First-principles data

compound; space group; case; theory; remark; calculated band gap Eg [eV]; experimental value
MgTe; Fm-3m; +2% uniaxial strain along [111], other dimensions held; GW (G₀W₀@PBEsol); -; 1.11; unstrained MgTe (phase not stated): band gap 3.49 eV
AuI; No. 138; -; GW (G₀W₀@PBE); -; 2.26; -
LaAgOS; P3m1; -; HSE06+D3(BJ); -; 1.10; -
Ge₃Si₅; No. 38; (100) biaxial strain, ε∥ = +2%, ε⊥ = 0; GFN1-xTB (tight binding); doubtful: the gap is so narrow that the bands may be crossed or inverted; 0.02; -
Rh₃Pb₂Te₂; No. 166; -; DFT-PBE; -; 0.00; -
CsLaZr₂O₆; No. 38; uniaxial [010] strain of -1%; DFT-PBE; -; 3.13; -
LiBeAs; P4/nmm; +2.25% biaxial strain in the (110) plane; HSE06@PBE; -; 1.71; -
Ge₃C; No. 156; -; DFT (r2SCAN); -; 0.00; -
Sr₃Hf₂ZrO₉; No. 123; (001) biaxial strain, ε∥ = +3%, ε⊥ = 0; HSE06@PBE; -; 5.15; -
wurtzite ZnS; No. 186; -; PBE0@PBE; -; 4.21; band gap 3.91 eV (2H, 2 K, gap at Gamma)
cuprite (Cu₂O); -; uniaxial [111] strain of +3%; PBEsol+D3; -; 0.51; unstrained Cu2O (Pn-3m): band gap 2.0 eV (bulk)
defect chalcopyrite CdIn₂Se₄; -; -; DFT-PBE; -; 0.94; band gap 1.3 eV (β, indirect, absorption edge)
MgZn₄O₅; No. 156; uniaxial [1-100] strain of +2%; DFT-PBEsol; -; 0.84; Mg0.2Zn0.8O (wurtzite, P63mc): band gap 3.58 eV (film, 300 K, UV-Vis transmittance and reflectance)
ScBi₂FeO₆; No. 146; -; DFT-PBEsol; -; 0.98; -
Ca₂NH; No. 164; -; HSE06@PBE; -; 2.73; -
YAu; No. 221; at the lattice parameters of YCu; rSCAN; -; 0.00; -
Zr₃Ti₄N₇; No. 12; -; r²SCAN+SOC; -; 0.00; -
SiGe; No. 166; -; hybrid DFT (HSE06); -; 1.01; Si0.5Ge0.5 (alloy, amorphous): optical gap 1.43 eV (film, hydrogenated a-Si,Ge:H, about 50 at.% Ge, magnetron sputtered, Tauc plot)
K₃Cl₂I; No. 187; pressure: 6 GPa; HSEsol; -; 4.47; -
HfZrO₄; No. 11; (001) biaxial strain, ε∥ = +2%, ε⊥ = 0; DFT-PBEsol; -; 4.17; -
t-ZrO₂; -; -; GW (G₀W₀@PBE); -; 5.52; band gap 5.8 eV (tetragonal)
rock-salt PbTe; Fm-3m; at 6 GPa; DFT-PBE; -; 0.45; PbTe (Fm-3m) at ambient pressure: band gap 0.31 eV (direct)
σ-Ni2P2O7; P21/c; +2% biaxial strain in the (001) plane, other dimensions held; HSEsol; not the ground state; 4.79; -
AuInO₂; No. 156; -; LAK; -; 0.00; -